First-principles data

| crystal | symmetry | expt. | method | average volume per atom [Å³/atom] |
|---|---|---|---|---|
| Ba$_4$N$_4$Zr | P$\bar{1}$ | - | DFT (r2SCAN) | 23 |
| zinc-blende lead(II) telluride | - | PbTe (Fm-3m): volume 33.61 Å³/atom (298 K, diffraction) | HSEsol | 47 |
| Ba4Cu | R-3m | - | optB86b-vdW | 49 |
| Bi$_7$O$_{28}$RhSi$_8$ | P1 | - | DFT (r2SCAN) | 13 |